Simulation summary

r2SCAN, from the Fermi surface run on scandium monotelluride (#194) finished: mean free-carrier plasma frequency ω_pl = 2.26 eV
HSE06 run on LaAlN2 (#61) finished: computed E_g (direct) = 3.11 eV, crystal density = 5.42 g cm⁻³
r²SCAN run on Na4Li(CN2)2(N3) (#139) (remark: without LO-TO splitting) finished: highest phonon wavenumber at q = 0 (without LO–TO splitting) = 2170 1/cm
r²SCAN run on (21-30)-oriented wurtzite cadmium telluride surface (#186) finished: surface energy γ = 0.24 J/m²
at 0 K, r2SCAN run on silver niobium oxide (#26) finished: maximum r_ij^S = 69.92 pm/V, highest clamped EO figure of merit n³r = 1040.3 pm/V, maximum clamped EO figure of merit n³r/ε_r (ε_r in the field direction) = 11.76 pm/V
r2SCAN+rVV10 run on CsScP2Se6 (#198) finished: rigidity modulus = 9 GPa, tensile modulus = 25 GPa
a model fitted to full electron-phonon transport (PBEsol, on bands fitted to HSE06's, with spin-orbit coupling) run on β-magnesium arsenide, carriers: holes finished: highest direction-averaged hole power factor (PF), modeled by a fit to full matrix elements = 5.5 μW/(cm K²)
DD-r2SCANH with spin-orbit coupling run on RbVWO6 (Cc) finished: computed electronic band gap = 4.49 eV
r2SCAN+U run on KGaV2O7 (#14), temperature: 300 finished: c-axis lattice thermal conductivity at 300 K from the Boltzmann transport equation with r2SCAN+U = 1.48 W/m-K
r²SCAN run on TiTa3CoOs3Sb4 (#160) finished: compression modulus = 189 GPa
r2SCAN+rVV10 run on BeAlAsSe (Pmn21) finished: crystal density = 3.96 g cm⁻³, cohesive energy of the solid = 4.07 eV atom⁻¹
r2SCAN+rVV10, from the optical spectrum run on Y15Bi4Mg5AsSe15 (#123) finished: free-carrier plasma frequency ω_p = 3.80 eV
r2SCAN+rVV10 run on CuCdSi3Sb5 (#1) finished: magnetic moment per atom = 0.00 μB/atom
r2SCAN+rVV10 with independent particles and HSE06's gap, at 589 nm run on Ba6PtTi2O11 (#71) finished: Δn at 589 nm (for hν < direct E_g) = 0.083, n at 589 nm (for ħω < direct E_g) = 2.24
HSE06 run on Ge9O3N10 (#176), temperature: 300 finished: HSE06 BTE lattice thermal conductivity κ_L in the best-conducting direction at 300 K = 59.40 W/m-K, directionally averaged lattice thermal conductivity κ_L of the isotopically pure crystal at 300 K from the HSE06 phonon BTE = 28.74 W/m-K, HSE06-BTE ratio of four-phonon to total scattering for heat-conducting modes at T = 300 K = 5.5 %, phonon mean free path at 50% cumulative lattice thermal conductivity at 300 K (BTE, HSE06) = 75.7 nm, BTE-calculated a-axis lattice thermal conductivity κ_L at T = 300 K at the HSE06 level = 9.79 W/m-K, HSE06 phonon thermal conductivity in the b direction at 300 K from Boltzmann transport theory = 9.79 W/m-K
spin-polarised G0W0@r2SCAN run on MoBO4 (I41/amd), start: r²SCAN finished: energy of the lowest unoccupied d state above the CBM (G0W0 from r2SCAN) = 0.00 eV
HSE06 run on cubic BZO (#221) finished: mean atomic volume = 14.7 Å^3/atom; vs experiment: volume = 14.73 Å³/atom (diffraction)
rev-vdW-DF2 run on BiCO3 (#160) finished: magnetic moment per atom = 0.00 μB/atom
r2SCAN, with HSE06's ε∞ run on TiNbVO6 (C2/m) finished: ε_s = 22.5
AMSET (on r2SCAN's bands) run on CdGeSe3 (#20), wavelength: 470, thickness: 500, diameter: 20, bias: 1.2, gap: HSE06, bands: semilocal finished: electron mobility in the photodiode = 134.4 cm² V⁻¹ s⁻¹, photodiode hole mobility μ_h = 7.3 cm² V⁻¹ s⁻¹
r²SCAN run on ZnGa2N2 (R-3m) finished: crystal density = 6.61 g cm⁻³, cohesive energy of the solid = 3.51 eV atom⁻¹
r²SCAN run on (110)-oriented Ta3Mo4Re2Fe surface (#123) finished: surface energy γ = 2.99 J/m²
r2SCAN+rVV10 run on Ca2YTe3 (#129) finished: rigidity modulus = 29 GPa, tensile modulus = 74 GPa
Boltzmann equation in r2SCAN run on AlTaO4 (P2/c), temperature: 300 finished: Tr(κ_L)/3 (r2SCAN, T = 300 K) = 11.3 W/m-K, smallest principal value of the lattice thermal conductivity tensor at 300 K from the Boltzmann transport equation with r²SCAN = 8.09 W/m-K, r2SCAN Boltzmann-transport lattice thermal conductivity anisotropy (highest/lowest direction) at 300 K = 1.68, mean relative spectral width of the phonon modes at 300 K from Boltzmann transport theory at the r²SCAN level = 1.31 %, relative coherence contribution to the lattice thermal conductivity at 300 K (BTE, r2SCAN) = 3.57 %; vs experiment: AlTaO4 (C2/m): thermal conductivity = 3.9 W/(m K) (polycrystal, 94.5% dense, 298 K, laser flash with DSC heat capacity)